Computed values

Within HSE, Cd3Zn2Te5 (No. 119) is found to have a lowest Γ-point phonon frequency excluding acoustic modes (imaginary reported as negative) of 32.76 cm-1.
Within GGA-PBEsol, Ba4O3 (P-43m) (+3.6% biaxial strain in the (111) plane) is found to have a lowest Γ-point phonon frequency excluding acoustic modes (imaginary reported as negative) of 75.88 cm-1.
Within GGA-PBEsol, In5Ga2P3As4 (No. 160) is found to have a lowest Γ-point phonon frequency excluding acoustic modes (imaginary reported as negative) of 27.19 cm-1, a mean κ_lat (T = 300 K) of 12.92 W m-1 K-1, a κ_L perpendicular to c at 300 K of 13.83 W m-1 K-1, a lattice contribution to the c-axis thermal conductivity at 300 K of 11.08 W m-1 K-1 and a mean κ_lat of the monoisotopic crystal at T = 300 K of 12.97 W m-1 K-1.
Ag2AuSn2 (No. 156) was studied in PET-OMat-S (machine-learned potential), where its lowest Γ-point phonon frequency excluding acoustic modes (imaginary reported as negative) equals 17.33 cm-1.
chlorine monofluoride (No. 14) was studied in HSE06+D3, where its lowest Γ-point phonon frequency excluding acoustic modes (imaginary reported as negative) equals 31.89 cm-1.
Ge3S2Te (No. 164) was studied in PET-MAD-S 1.6 (machine-learned potential), where its lowest Γ-point phonon frequency excluding acoustic modes (imaginary reported as negative) equals -139.8 cm-1.
Ti6HfNb2In3 (Cmmm) (-2.4% biaxial strain in the (001) plane) was studied in PET-OMat-S (machine-learned potential), where its lowest Γ-point phonon frequency excluding acoustic modes (imaginary reported as negative) equals 62.25 cm-1.
AuSnAs (No. 156) was studied in r²SCAN, where its lowest Γ-point phonon frequency excluding acoustic modes (imaginary reported as negative) equals 92.45 cm-1.
Ni2SnSb (No. 166) (in the unit cell of Au2SnSb) was studied in r²SCAN, where its lowest Γ-point phonon frequency excluding acoustic modes (imaginary reported as negative) equals -89.39 cm-1.
CaZr2Ni2 (No. 139) (in the unit cell of CaZr2Ir2) was studied in GGA-PBEsol, where its lowest Γ-point phonon frequency excluding acoustic modes (imaginary reported as negative) equals 96.22 cm-1.
Within HSE, Na3WO3F3 (No. 146) is found to have a lowest Γ-point phonon frequency excluding acoustic modes (imaginary reported as negative) of 125.1 cm-1.
Within r²SCAN, orthorhombic perovskite barium titanium oxide (under +4.5% shear between [010] and [001]) (remark: doubtful: the cell may not be fully relaxed) is found to have a lowest Γ-point phonon frequency excluding acoustic modes (imaginary reported as negative) of -92.50 cm-1 and a direction-averaged optical dielectric constant of 5.365. In the lab, unstrained BaTiO3 (tetragonal perovskite, P4mm) shows an electronic permittivity of 5.3 (single crystal, ellipsometry).
TaNbCu3Al3 (No. 99) ((001) plane strained biaxially by -1.5%) was studied in GGA-PBEsol, where its lowest Γ-point phonon frequency excluding acoustic modes (imaginary reported as negative) equals 113.1 cm-1.
In4AlP3Sb2 (No. 44) (under 6 GPa pressure) was studied in HSE, where its lowest Γ-point phonon frequency excluding acoustic modes (imaginary reported as negative) equals 25.59 cm-1.
PbRu2O6 (No. 162) (in the unit cell of PbMn2O6) was studied in SevenNet-l3i5 (machine-learned potential), where its lowest Γ-point phonon frequency excluding acoustic modes (imaginary reported as negative) equals -66.68 cm-1.
Within r²SCAN, TaWMo4 (No. 65) ((010) plane strained biaxially by -1%) is found to have a lowest Γ-point phonon frequency excluding acoustic modes (imaginary reported as negative) of 143.7 cm-1.